Calculated properties

r2SCAN meta-GGA predicts that PdTa₂S₆ in C2/m has a volume of 20.6 Å³/atom. When it is measured, the volume is 19.25 Å³/atom (diffraction). r²SCAN+rVV10 gives hexagonal perovskite CsCuCl₃ in P6₁22 a volume of 26.4 Å³/atom. In experiments on CsCuCl3 (P6122), the volume is 26.94 Å³/atom (diffraction). r2SCAN meta-GGA predicts that PbSb2O6-type CaSb₂O₆ in P3̄1m has a volume of 13.4 Å³/atom. In the lab, CaSb2O6 (P-31m) shows a volume of 13.27 Å³/atom (294 K, diffraction). r²SCAN+U predicts that MnFeInO₄ in R3m has a volume of 12.3 Å³/atom.